Simulation summary

With DFT-PBEsol, we obtain for hexagonal CoPt [P6$_3$/mmc, No. 194] (ferromagnetic configuration) a volume of 13.1 Å³/atom. Experiment gives CoPt (P4/mmm) a volume of 13.34 Å³/atom (diffraction).